Crystal & Space group & System & Functional & Result & experiment \\
\hline
TaNbS$_2$Te$_2$ & P-6m2, hexagonal & under biaxial strain of +3% in the (0001) plane & PBE+D3(BJ) & strain along the (0001) plane normal -1.748 % & - \\
NiCuAl$_2$ & P4/mmm, tetragonal & under biaxial strain of +1.2% in the (001) plane & PBEsol & lattice parameter along the a axis 2.927 Å; length of lattice vector c 5.757 Å; ρ 5.931 g/cc; avg. NN distance r$_{NN}$ 2.505 Å; minimum first-shell distance around Cu 2.555 Å; largest Cu–ligand distance in the first coordination shell 2.555 Å & - \\
Sc$_3$In$_2$N$_5$ & R-3m, rhombohedral & uniaxial [0001] strain of -2.4% & PBEsol & mean lateral strain ε$_{lat}$ 0.523 % & - \\
Sr2AlNbO6 & P4/mmm & +0.75% uniaxial strain along [100] & r²SCAN & calculated direct gap E$_g$,dir 1.409 eV & - \\
GaAl5P3As3 & P3m1 & -2% biaxial strain in the (0001) plane & r²SCAN & volume per atom 21 A^3/atom & - \\
Li$_5$CdAg$_6$Sn$_4$ & Fmm2, orthorhombic & uniaxial [001] strain of -3% & PBE & volume per atom 19 A^3/atom & - \\
HfZr$_2$TiO$_8$ & Pm, monoclinic & under biaxial strain of -1.5% in the (010) plane & PBE & lattice parameter along the a axis 5.326 Å; b 3.492 Å; length of lattice vector c 7.517 Å; ρ 6.575 g/cc; avg. NN distance r$_{NN}$ 2.024 Å; minimum first-shell distance around Zr 2.057 Å & - \\
silicon(IV) oxide (SiO$_2$) & P1, triclinic & under biaxial strain of +0.5% in the (001) plane & non-SCC DFTB (tight binding) & volume per atom 16 A^3/atom & unstrained SiO2 (P1): volume = 14.74 Å³/atom (diffraction) \\